- tetragonal In₅LiS₄Se₄ (P4̄2m, No. 111): PET-OMAD-S (machine-learned potential) volume 26.0 Å3/atom
- tetragonal ordered PbS₀.₂₅Se₀.₇₅ (P4/mmm, No. 123): MACE-MPA-0 (machine-learned potential) volume 29.5 Å3/atom
- orthorhombic YGeBi (Cmcm, No. 63): DFT-r2SCAN volume 25.7 Å3/atom
- rhombohedral Ag₂TeI₆ (R3̄, No. 148): PBEsol+D3 volume 32.8 Å3/atom
- Cs2MgI4 (I4/mmm): DFT-PBEsol volume 44.7 Å3/atom
- tetragonal Au₈Nb (I4/mmm, No. 139): PET-OMAD-S (machine-learned potential) volume 17.0 Å3/atom
- triclinic Be₄Sn₄P₆BiSb (P1, No. 1): PET-OMat-S (machine-learned potential) volume 22.3 Å3/atom
- cubic AlCoNbLi (F4̄3m, No. 216): DFT-HSE06 volume 12.7 Å3/atom
- orthorhombic NiRhMo₂ (Pmmm, No. 47): r²SCAN+rVV10 volume 13.6 Å3/atom
- orthorhombic Pb₂CdSn₂SeTe₄ (Amm2, No. 38): DFT-PBEsol volume 30.4 Å3/atom
- rhombohedral Sr₃V₂O₈ (strontium orthovanadate) (R3̄m, No. 166): DFT-r2SCAN volume 14.1 Å3/atom [measured: volume 14.10 Å³/atom (diffraction)]
- PbCd2SeTe2 (Cm): DFT-HSE06 volume 36.5 Å3/atom
- hexagonal Ru₂SrO₆ (P6₃/mcm, No. 193): DFT-PBEsol volume 13.5 Å3/atom
- monoclinic Cu₂MgSiTe₃S (Pc, No. 7): DFT-PBEsol volume 24.7 Å3/atom
- orthorhombic K₂GeI₄ (Fmmm, No. 69): DFT-r2SCAN volume 43.5 Å3/atom
- triclinic AlGaIn₂O₆ (P1, No. 1): DFT-PBEsol (remark: doubtful: it relaxed to a cell whose proportions differ from the given one's by over 8%) volume 11.7 Å3/atom